With HSE06, we obtain for Se substituting for S (site 3 of 4) in Ag2SbAlS4 (P1) (1 in 16) a calculated widest band gap in the vicinity of the Fermi level of 1.738 eV and a calculated HOMO-LUMO energy gap ΔEHL of 1.738 eV.
With r2SCAN, we obtain for I at the Te position in HfTeH2 (R3m) (1 in 16) a calculated widest band gap in the vicinity of the Fermi level of 0.561 eV and a calculated HOMO-LUMO energy gap ΔEHL of 0.000 eV.
With HSE06, we obtain for chalcopyrite cadmium germanium arsenide a calculated widest band gap in the vicinity of the Fermi level of 0.439 eV and a calculated HOMO-LUMO energy gap ΔEHL of 0.439 eV. Measurements on it find a band gap of 0.53 eV (0 K).
With r2SCAN, we obtain for the neutral Ca vacancy in K3CaHP2O8 (C2/m) (60-atom cell) a calculated widest band gap in the vicinity of the Fermi level of 5.739 eV and a calculated HOMO-LUMO energy gap ΔEHL of 0.000 eV.
Calculations on neutral Ne in an interstitial position in RbGaSbH (P3m1) (36-atom cell) with HSE06 yield a calculated widest band gap in the vicinity of the Fermi level of 1.384 eV and a calculated HOMO-LUMO energy gap ΔEHL of 1.384 eV.
With HSE06, we obtain for Br at the Se position (6-fold site) in SrYAuSe3 (Cmcm) (1 in 18) a calculated widest band gap in the vicinity of the Fermi level of 1.983 eV and a calculated HOMO-LUMO energy gap ΔEHL of 0.000 eV.
With HSE03, we obtain for Ta at the Cd position in wurtzite cadmium telluride (1 in 18) (remark: doubtful) a calculated widest band gap in the vicinity of the Fermi level of 0.703 eV. In experiments on CdTe (P63mc), the band gap is 1.47 eV (film, UV-Vis absorption).
Calculations on the neutral Se vacancy (site 2 of 3) in Pb7Se3Te4 (Cm) (42-atom cell) with PBEsol yield a calculated widest band gap in the vicinity of the Fermi level of 0.329 eV and a calculated HOMO-LUMO energy gap ΔEHL of 0.329 eV.
Calculations on a neutral Cs vacancy in CsHg2InTe4 (I222) (32-atom cell) with PBEsol yield a calculated widest band gap in the vicinity of the Fermi level of 1.240 eV and a calculated HOMO-LUMO energy gap ΔEHL of 0.000 eV.
Calculations on monoclinic gallium(III) selenide with HSE06 yield a calculated widest band gap in the vicinity of the Fermi level of 2.106 eV and a calculated HOMO-LUMO energy gap ΔEHL of 2.106 eV. As measured, Ga2Se3 (Cc) has a band gap of 1.98 eV (β, 300 K, electrical).
Calculations on the neutral Ca vacancy in SrCaNI (P63mc) (32-atom cell) with HSE06 yield a calculated widest band gap in the vicinity of the Fermi level of 1.442 eV, a calculated HOMO-LUMO energy gap ΔEHL of 0.391 eV, a M_tot per cell of 2 Bohr magnetons and a largest local spin magnetic moment μ_spin of 0.445 Bohr magnetons.
With HSE06, we obtain for Al substituting for Cd in CdHg2Zn2S5 (R3m) (1 in 4) a calculated widest band gap in the vicinity of the Fermi level of 1.065 eV and a calculated HOMO-LUMO energy gap ΔEHL of 0.000 eV.
With HSE06, we obtain for Cd at the Ge position in α-germanium telluride (1 in 16) a calculated widest band gap in the vicinity of the Fermi level of 0.544 eV and a calculated HOMO-LUMO energy gap ΔEHL of 0.544 eV. Measurements on undoped GeTe (R3m) find an optical gap of 0.5 eV.
Calculations on Mo substituting for V in B-V2O5 (C2/c) (1 in 12) with HSE06 yield a calculated widest band gap in the vicinity of the Fermi level of 1.575 eV, a calculated HOMO-LUMO energy gap ΔEHL of 1.033 eV, a M_tot per cell of 1 Bohr magnetons and a largest local spin magnetic moment μ_spin of 0.654 Bohr magnetons. Measurements on undoped V2O5 (Pmmn) find a band gap of 2.3 eV.
Calculations on Ga substituting for In (site 1 of 2) in In3Al2P5 (C2) (11.1% Ga) with TASK yield a calculated widest band gap in the vicinity of the Fermi level of 2.621 eV and a calculated HOMO-LUMO energy gap ΔEHL of 2.621 eV. When In3Al2P5 (alloy, P63mc) is measured, the band gap is 2.23 eV (nanostructure, 300 K, photoluminescence).
Calculations on As at the S position (site 5 of 6) in ordered ZnS0.75Te0.25 (Cm) (1 in 12) with r²SCAN+D4 yield a calculated widest band gap in the vicinity of the Fermi level of 0.967 eV and a calculated HOMO-LUMO energy gap ΔEHL of 0.000 eV.
With r²SCAN+rVV10, we obtain for neutral Cu in an interstitial position in LaPbSbO6 (P312) (27-atom cell) a calculated widest band gap in the vicinity of the Fermi level of 1.195 eV and a calculated HOMO-LUMO energy gap ΔEHL of 0.000 eV.
With PBEsol, we obtain for As at the S position (site 2 of 6) in AgP2BiS6 (P-1) (1 in 24) a calculated widest band gap in the vicinity of the Fermi level of 0.530 eV and a calculated HOMO-LUMO energy gap ΔEHL of 0.230 eV. In the lab, undoped AgP2BiS6 (P-1) shows a band gap of 1.7 eV (powder, 295 K, diffuse reflectance).
Calculations on Sr2CdTeO6 (C2/m) with HSE06 yield a calculated widest band gap in the vicinity of the Fermi level of 3.457 eV and a calculated HOMO-LUMO energy gap ΔEHL of 3.457 eV. When Sr2CdTeO6 (P21/c) is measured, the band gap is 3.8 eV (powder, diffuse reflectance).
Calculations on Ga3Al5P4As4 (R3m) with r2SCAN yield a calculated widest band gap in the vicinity of the Fermi level of 1.397 eV and a calculated HOMO-LUMO energy gap ΔEHL of 1.397 eV.
Calculations on Pb substituting for Ni in BaNiO3 (P63mc) (1 in 6) with HSE06 yield a calculated widest band gap in the vicinity of the Fermi level of 3.226 eV and a calculated HOMO-LUMO energy gap ΔEHL of 3.226 eV.
Calculations on Hf at the Ti position in Ag4TiSe4 (I-42m) (1 in 4) with r²SCAN+D3(BJ) yield a calculated widest band gap in the vicinity of the Fermi level of 1.338 eV and a calculated HOMO-LUMO energy gap ΔEHL of 1.338 eV.
With HISS, we obtain for Te at the Sn position (3-fold site) in tritin tetroxide (P21/c) (1 in 12) a calculated widest band gap in the vicinity of the Fermi level of 1.921 eV and a calculated HOMO-LUMO energy gap ΔEHL of 1.921 eV. Measurements on Sn3O4 (P21/c) find a band gap of 2.46 eV (powder, nanostructure, UV-vis diffuse reflectance).
Calculations on CaGe2O5 (P-1) with DD-r²SCANH yield a calculated widest band gap in the vicinity of the Fermi level of 6.118 eV and a calculated HOMO-LUMO energy gap ΔEHL of 6.118 eV.
Calculations on Cd5InHg2Zn4S12 (P3m1) (far pair) with r2SCAN yield a calculated widest band gap in the vicinity of the Fermi level of 0.769 eV and a calculated HOMO-LUMO energy gap ΔEHL of 0.000 eV.
With HSE06, we obtain for Ga5Al3P5As3 (P1) a calculated widest band gap in the vicinity of the Fermi level of 1.172 eV and a calculated HOMO-LUMO energy gap ΔEHL of 1.172 eV.
With r2SCAN, we obtain for a neutral Ga vacancy (site 4 of 6) in Ga6NPAs4 (Cm) (36-atom cell) a calculated widest band gap in the vicinity of the Fermi level of 0.480 eV and a calculated HOMO-LUMO energy gap ΔEHL of 0.000 eV.
Calculations on Sb at the Te position in CdGa2Se2Te2 (C2) (1 in 10) with revM11 yield a calculated widest band gap in the vicinity of the Fermi level of 5.557 eV, a calculated HOMO-LUMO energy gap ΔEHL of 5.557 eV and a M_tot per cell of 1 Bohr magnetons.
With DD-PBE0, we obtain for B at the Ge position in zinc germanate (I41/amd) (1 in 4) (remark: doubtful: a hybrid seldom loses a moment, so this one has probably kept a false state from its start) a calculated widest band gap in the vicinity of the Fermi level of 2.932 eV, a calculated HOMO-LUMO energy gap ΔEHL of 0.000 eV, a M_tot per cell of 0.000 Bohr magnetons and a largest local spin magnetic moment μ_spin of 0.000 Bohr magnetons. As measured, undoped Zn2GeO4 (R-3) has a band gap of 4.4 eV (powder, diffuse reflectance).
With HSE06, we obtain for the neutral Al vacancy (site 5 of 5) in Ga2Al5P4As3 (P1) (28-atom cell) (remark: doubtful: the moment doesn't fit the electron count, so bands are partly filled on this k-mesh) a calculated widest band gap in the vicinity of the Fermi level of 1.434 eV, a calculated HOMO-LUMO energy gap ΔEHL of 0.000 eV, a M_tot per cell of 1.756 Bohr magnetons and a largest local spin magnetic moment μ_spin of 0.336 Bohr magnetons.
Calculations on Br at the S position (site 1 of 3) in orpiment (arsenic(III) sulfide) (4.17% Br) with HSE06+D3(BJ) yield a calculated widest band gap in the vicinity of the Fermi level of 1.706 eV and a calculated HOMO-LUMO energy gap ΔEHL of 0.000 eV. Measurements on undoped As2S3 (monoclinic, P21/c) find a band gap of 2.6 eV.
Calculations on an atomically thin sheet of zirconium disulfide with HSE06 yield a calculated widest band gap in the vicinity of the Fermi level of 2.078 eV and a calculated HOMO-LUMO energy gap ΔEHL of 2.078 eV.